DFT results

## β-nickelous oxalate, neutral C vacancy (V$_{C}$), 28 atoms/cell
DD-RSH-CAM results
remark: not the ground state
calculated widest gap near the Fermi level: 6.047 eV
calculated gap between filled and empty levels: 6.047 eV
net spin moment of the cell: 8 μB
largest spin moment on one atom: 1.850 μB

## brannerite UTi$_2$O$_6$(010) slab, d$_{slab}$ = 5.6 Å
PBEsol results
mean distance to the nearest neighbour: 1.913 Å
distance between the film's outermost nuclei: 4.579 Å
shortest distance between two atoms: 1.803 Å

## Cd$_4$HgSe$_2$Te$_3$(010) slab (space group R3m), d$_{slab}$ = 4.5 Å
r2SCAN results
electron affinity: 3.51 eV

## YNi$_2$GeP (space group I4mm), Si substituting for Ge (Si$_{Ge}$), 1 out of 5
r2SCAN results
lattice constant a: 3.930 Å
lattice constant c: 9.565 Å
mean distance from the doped site to its 5 nearest neighbours: 2.286 Å
change in volume per atom: -0.754 %

## Ca$_3$AgIn$_2$(110) slab (space group P4/mmm), d$_{slab}$ = 5.2 Å
vdW-DF3-opt2 results
remark: doubtful
density of states within about 0.2 eV of the Fermi level: 0.634 states/eV per atom

## Fr$_2$KRuF$_6$ (space group Fm$\bar{3}$m), neutral K-on-Fr antisite (K$_{Fr}$), 30 atoms/cell
PBEsol results
mean outward shift of the defect site's first shell of neighbours: -0.057 Å
largest shift of a host atom: 0.086 Å

## Mg2HgZnTe4 (space group P3m1), (11-20) surface, 4.5 Å film
AM05 results
ionization energy: 5.57 eV

## V$_5$Al(100) slab (space group Cmmm), d$_{slab}$ = 6.4 Å
r2SCAN+D3(BJ)-ATM results
density of states within about 0.2 eV of the Fermi level: 1.162 states/eV per atom

## blue gold (AuIn$_2$)
AM05 results
remark: doubtful
density of states within about 0.4 eV of the Fermi level: 0.316 states/eV per atom

## GeTe (space group P3m1), sheet, 3 layers
optB86b-vdW results
remark: doubtful
electron affinity: 4.62 eV
experimental value: GeTe (R3m): electron affinity 4.2 eV (2e+20 carriers per cm³, from Al-Al2O3-GeTe junction, tunnelling)

## TlInAl2Po4 (space group I422)
PBEsol results
bulk modulus: 27 GPa

## Ni$_2$In$_2$Bi(11$\bar{2}$0) slab (space group P3m1), d$_{slab}$ = 8.8 Å
MS-PBEl results
density of states within about 0.2 eV of the Fermi level: 0.486 states/eV per atom

## MnBi2S4 (space group C2/m), neutral Bi vacancy (7-fold site), 28-atom cell
r2SCAN results
remark: not the ground state
mean outward shift of the defect site's first shell of neighbours: 0.122 Å
largest shift of a host atom: 0.360 Å

## V$_4$CrMn (space group P4/mmm), neutral vanadium vacancy (Vac$_{V}$) (next to 1 Cr, 4 Mn and 9 V), 24 atoms/cell
r2SCAN results
density of states within about 0.4 eV of the Fermi level: 1.048 states/eV per atom

## In5AlAs6 (space group P31m), (10-10) surface, 6.4 Å film
r2SCAN+D3(BJ) results
surface energy: 0.70 J/m2

## CdSiP2 (space group I-42d), Au substituting for Cd, 1 in 10
r2SCAN+rVV10 results
calculated widest gap near the Fermi level: 1.069 eV
calculated gap between filled and empty levels: 0.000 eV
experimental value: undoped CdSiP2 (chalcopyrite, I-42d): band gap 2.15 eV

## Mg$_5$BeNiO$_8$ (space group Immm)
PBEsol results
volume: 9.2 Å³/atom

## MoVPt$_2$Se$_8$ (space group P2), freestanding sheet, 1-layer-thick film
r2SCAN results
remark: doubtful
largest spin moment on one atom: 1.511 μB

## CdIn$_2$SnAs$_4$ (space group I$\bar{4}$2m)
r2SCAN results
elastic constant C44: 36.65 GPa
Poisson's ratio (Hill average): 0.292
longitudinal speed of sound in a polycrystal: 4.086 km/s
transverse speed of sound in a polycrystal: 2.213 km/s
elastic Debye temperature: 240.8 K

## CaY$_2$HfAs$_4$ (space group P2/m), Sc substituting for Hf (Sc$_{Hf}$), 1 out of 4
PBEsol results
density of states within about 0.4 eV of the Fermi level: 0.214 states/eV per atom

## Cd$_5$SSe$_3$Te (space group R3m)
HSE06 results
volume: 29.5 Å³/atom

## VPdNi4 (space group F-43m)
r2SCAN+SOC results
density of states within about 0.4 eV of the Fermi level: 0.947 states/eV per atom

## BaIn$_3$Bi, thin film exposing the (100) face, ca. 7 Å thick, outermost indium exchanged for gallium
PBEsol+D3(BJ) results
work function: 3.23 eV

## TiV$_6$Mn$_2$ (space group C2/m)
MACE-MPA-0 (machine-learned potential) results
bulk modulus: 183 GPa

## Nb$_2$BAs(11$\bar{2}$0) slab (space group P6$_3$/mmc), d$_{slab}$ = 5.0 Å
HSE06 results
calculated band gap: 0.00 eV

## Co$_7$Ge$_2$Si$_2$ (space group P$\bar{6}$m2), neutral interstitial Ge (Ge$_{i}$), 33 atoms/cell
PBEsol results
remark: doubtful
net spin moment of the cell: 0.000 μB

## Ni$_7$Cu$_2$(10$\bar{1}$0) slab (space group P$\bar{6}$2m), d$_{slab}$ = 11.7 Å
BEEF-vdW results
calculated band gap: 0.00 eV

## RbPt2Se2S (space group C2/m)
PET-OMat-S+D3(BJ) (machine-learned potential) results
formation energy: -0.63 eV/atom

## delta1-molybdenum mononitride, La substituting for Mo (La$_{Mo}$), dopant: La, 25%
mBEEF results
density of states within about 0.4 eV of the Fermi level: 0.340 states/eV per atom

## Y3Pd (space group Pnma), (100) surface, 10.4 Å film
LDA results
work function: 2.00 eV

## FeCo$_2$B(010) slab (space group Pnma), d$_{slab}$ = 16.3 Å
PBEsol results
mean distance to the nearest neighbour: 2.018 Å
distance between the film's outermost nuclei: 15.31 Å
shortest distance between two atoms: 1.959 Å

## Sc2ZrIn, (100) film, about 13 Å thick ({110} on the underlying tetragonal axes)
r2SCAN results
work function: 3.53 eV